As measured, GeO2 (P42/mnm) has a band gap of 4.68 eV (rutile).
Q: What does DFT-LDA give for rutile GeO2 (P42/mnm)?
A: The calculated E_gap is 1.3 eV.

As measured, SnCdO3 (Pnma) has an optical gap of 3.0 eV (at an unstated temperature).
Task: estimate the mBJ result for SnCdO3 (Pnma, orthorhombic).
Answer: calculated E_gap 2.8 eV

Q: What does GGA-PBEsol give for InGaCu2Se4 (I-4, tetragonal) (-1.2% biaxial strain parallel to (001))?
A: The calculated E_gap is 0.0 eV.

Experimentally, unstrained MoP (P-6m2) has a band gap of 0 eV (a metal, no gap).
Task: estimate the revPBE+SOC result for MoP (P-6m2) (-0.8% biaxial strain in the (0001) plane).
Answer: calculated E_gap 0.0 eV

In the lab, Al0.2Ga0.8As (alloy, F-43m) shows a band gap of 1.76 eV (film, low temperature, -400 mV bias, photocurrent onset).
Q: What does HSE06@PBE give for AlGa4As5 (I-4)?
A: The calculated E_gap is 1.5 eV.

In experiments on unstrained ZnMg (phase not stated), the band gap is 0 eV (metallic, no gap).
Task: estimate the GGA-PBE result for ZnMg (P-6m2, hexagonal) (+1.5% biaxial strain parallel to (0001)).
Answer: calculated E_gap 0.0 eV

Q: What does revTPSS give for GeSSe (P3m1, trigonal) (remark: doubtful: so small a gap may close between the k-points)?
A: The calculated E_gap is 0.0 eV.

Task: estimate the optB88-vdW result for Ni2AsSb (P-6m2, hexagonal) (P = 4 GPa).
Answer: calculated E_gap 0.0 eV

Q: What does PBE0@PBE give for Al2InN3 (Cm, monoclinic)?
A: The calculated E_gap is 3.5 eV.

Task: estimate the r²SCAN result for Ga3InB4O12 (R32, rhombohedral).
Answer: calculated E_gap 3.2 eV

Task: estimate the HSE result for Al2PAs (R3m, rhombohedral) (-3% biaxial strain parallel to (0001)).
Answer: calculated E_gap 1.7 eV

Experiment gives TaYO4 (P2/c) an optical gap of 5.1 eV (at an unstated temperature, from absorption and luminescence, on a powder).
Task: estimate the WC result for TaYO4 (P-4m2, tetragonal).
Answer: calculated E_gap 2.3 eV

Task: estimate the MS2 result for an isolated sheet of SnGeSe2.
Answer: calculated E_gap 0.8 eV

Q: What does HSE06+D3(BJ)-ATM give for CaNTe3 (R-3)?
A: The calculated E_gap is 0.0 eV.

Task: estimate the GGA-PBEsol result for HgNaP (P6_3mc, hexagonal) (keeping the NaSnP lattice).
Answer: calculated E_gap 0.0 eV

Q: What does GGA-PBEsol give for TaCaO3 (Pm-3m, cubic) (keeping the SrTaO3 lattice)?
A: The calculated E_gap is 0.0 eV.

Task: estimate the PBE+SOC result for TiWRu2 (P4/mmm).
Answer: calculated E_gap 0.0 eV

Task: estimate the rev-vdW-DF2 result for TaWSe4 (P-6m2) (+3% biaxial strain in the (0001) plane).
Answer: calculated E_gap 0.0 eV

In the lab, SnSSe (alloy, P-3m1) shows a band gap of 1.59 eV (nanostructure, diffuse reflectance).
Task: estimate the GW (G₀W₀@PBE) result for SnSSe (P2_1/m, monoclinic) (+1.6% biaxial strain parallel to (100)).
Answer: calculated E_gap 1.1 eV

In experiments on MgZn3O4 (alloy, P63mc), the band gap is 3.83 eV (film, optical absorption).
Task: estimate the r²SCAN result for MgZn3O4 (P3m1).
Answer: calculated E_gap 1.7 eV

Q: What does GW (G₀W₀@PBE) give for LuTaO4 (P-4m2) (at 3 GPa) (remark: doubtful: the step to a band edge, which was taken from another method's bands, may not hold here)?
A: The calculated E_gap is 2.2 eV.

Q: What does HSE give for AlIn3P3As (P3m1, trigonal)?
A: The calculated E_gap is 1.3 eV.

In the lab, Sb2Te3 (R-3m) shows a band gap of 0.3 eV (tetradymite, 298 K).
Q: What does B3LYP give for rhombohedral Sb2Te3 (R-3m, rhombohedral)?
A: The calculated E_gap is 0.7 eV.

Q: What does GGA-PBEsol give for LaSi2NbO8 (I-4m2, tetragonal)?
A: The calculated E_gap is 2.3 eV.